Calculated properties

Crystal, Symmetry, Case, lab value, Method, Remark, Electron affinity [eV]
ordered MoS1.5Se0.5, -, 2D form, -, HSE06@PBE, doubtful, 3.83
Ga4Se3S, -, "neutral Se-on-Ga antisite (site 4 of 4) in a sheet, 32-atom cell", -, PBE+D3, doubtful, 5.20
Cd2HgSeTe2, P3m1, "(11-20) surface, 9.0 Å film", -, HSE06, -, 3.92
orthorhombic Cs2 F3 H3 Pt1(110), "Fmm2, #42", 9.3 Å slab, -, PBEsol, -, 2.98
monoclinic ordered Hf0.5Zr0.5O2(010), "Pc, #7", 5.0 Å slab, -, PBEsol, -, 3.80
hexagonal ordered In0.5Ga0.5S, "P63mc, #186", "2D form, 4-layer", -, optB88-vdW, doubtful, 5.47
InGaN2, Pmn21, "(100) surface, 10.2 Å film", -, PBE+D3(BJ), -, 4.73
wurtzite ZnO(10-10), "P63mc, #186", 5.6 Å slab, electron affinity = 4.6 eV ((10-10) face), LDA, -, 4.75